Simulation summary

Q: What does HSE06 give for ordered Mg0.5Cd0.25Hg0.25Se(010) surface in Cm (slab thickness = 6.4 Å)?
A: The calculated smallest direct gap is 2.643 eV.

Q: What does HSE06+D3 give for a sheet of MoSSe in Pmma (number of layers: 1)?
A: The calculated smallest direct gap is 2.127 eV.

Q: What does HSE06 give for PBr5(010) surface in Pbcm (slab thickness = 8.8 Å)?
A: The calculated smallest direct gap is 2.819 eV.

Task: estimate the vdW-DF-cx result for IrSbTe in P213.
Answer: calculated smallest direct gap 1.143 eV

Task: estimate the TASK result for a sheet of PtSnS2Se2 in Cm (number of layers: 1).
Answer: calculated smallest direct gap 1.997 eV

Q: What does HSEsol give for ordered Mg0.5Cd0.5O in Pmmn?
A: The calculated smallest direct gap is 3.114 eV.

Task: estimate the r2SCAN+SOC result for SrAg2Te2 in P-3m1.
Answer: calculated smallest direct gap 1.169 eV

Task: estimate the HSE06@PBE result for a sheet of ε-InSe in P-6m2 (3 layers).
Answer: calculated smallest direct gap 1.457 eV
Experiment gives InSe (P-6m2) an optical gap of 1.9 eV (film, 2 layers, 300 K, photoluminescence).

Q: What does r²SCAN give for Ra2TeF2 in I4/mmm?
A: The calculated smallest direct gap is 2.928 eV.

Task: estimate the PBEsol+D3(BJ) result for BiTe2 in C2/m.
Answer: calculated smallest direct gap 0.271 eV

Task: estimate the HSE06 result for Ag2Ba2S2Se(001) surface in C2/m (slab thickness = 5.9 Å).
Answer: calculated smallest direct gap 2.497 eV

Task: estimate the HSE12+SOC result for SrHOI(010) surface in Pnma (slab thickness = 10.5 Å).
Answer: calculated smallest direct gap 4.410 eV

Task: estimate the r²SCAN result for ordered Hg0.8Zn0.2Se0.4Te0.6(11-20) surface in R3m (slab thickness = 6.6 Å).
Answer: calculated smallest direct gap 1.142 eV

Q: What does HSEsol give for beta-CdUO4(010) surface (slab thickness = 3.5 Å)?
A: The calculated smallest direct gap is 3.810 eV.

Q: What does vdW-DF2 give for PdKH(100) surface in Cmcm (slab thickness = 8.2 Å)?
A: The calculated smallest direct gap is 0.343 eV.

Q: What does HISS give for the (110) surface of Ga2AsSb in Pmn21 (8.1 Å film)?
A: The calculated smallest direct gap is 1.392 eV.
Experimentally, bulk GaAs0.5Sb0.5 (alloy, F-43m) has a band gap of 0.81 eV.

Task: estimate the r2SCAN+D3(BJ)-ATM+SOC result for AlGa2N3(110) surface in C2221 (slab thickness = 12.7 Å).
Answer: calculated smallest direct gap 0.375 eV
Measurements on AlGa2N3 (alloy, P63mc) find a band gap of 4.09 eV (film, photoluminescence peak).

Task: estimate the HISS+SOC result for CdFrI3(110) surface in C2/m (slab thickness = 17.4 Å).
Answer: calculated smallest direct gap 4.006 eV

Q: What does HSEsol give for CuLi5O4 in C2/m?
A: The calculated smallest direct gap is 3.122 eV.

Q: What does sX-LDA give for ordered Sc0.5Ga0.5N(10-10) surface in R-3m (slab thickness = 5.4 Å)?
A: The calculated smallest direct gap is 1.479 eV.

Q: What does LDA give for LaO2(010) surface in C2/m (slab thickness = 10.2 Å)?
A: The calculated smallest direct gap is 2.491 eV.

Task: estimate the HSE06 result for ordered Na0.5Li0.5TaS2 in P-3m1.
Answer: calculated smallest direct gap 2.029 eV

Q: What does HSE06+D3 give for a sheet of Sb2AsSe2 in C2/m (number of layers: 1)?
A: The calculated smallest direct gap is 1.368 eV.

Q: What does GGA-PBEsol give for AlZnNO(100) surface in Pca21 (slab thickness = 11.0 Å)?
A: The calculated smallest direct gap is 1.808 eV.

Q: What does r2SCAN+D4 give for Bi2O2Se in C2/c?
A: The calculated smallest direct gap is 1.788 eV.

Q: What does vdW-DF-cx give for CuLaSrTe3 in P21/m?
A: The calculated smallest direct gap is 0.517 eV.

Task: estimate the GLLB-SC result for BeCdZnTe3 in P3m1.
Answer: calculated smallest direct gap 1.908 eV

Task: estimate the r²SCAN result for HgCd2S3(010) surface in Cmc21 (slab thickness = 7.2 Å).
Answer: calculated smallest direct gap 1.658 eV

Task: estimate the HSE06 result for BiAuAs(001) surface in P213 (slab thickness = 6.6 Å).
Answer: calculated smallest direct gap 0.384 eV

Task: estimate the GGA-PBEsol result for Bi2Se2Te(100) surface in Immm (slab thickness = 10.6 Å).
Answer: calculated smallest direct gap 0.461 eV
In experiments on bulk Bi2Se2Te (alloy, R-3m), the band gap is 0.25 eV (ARPES at 10-80 K).

Task: estimate the PBEsol+D3(BJ) result for CdZn2STe2 in P3m1.
Answer: calculated smallest direct gap 0.730 eV

Q: What does r²SCAN give for ordered In0.8Al0.2P0.8Sb0.2 in Imm2?
A: The calculated smallest direct gap is 0.696 eV.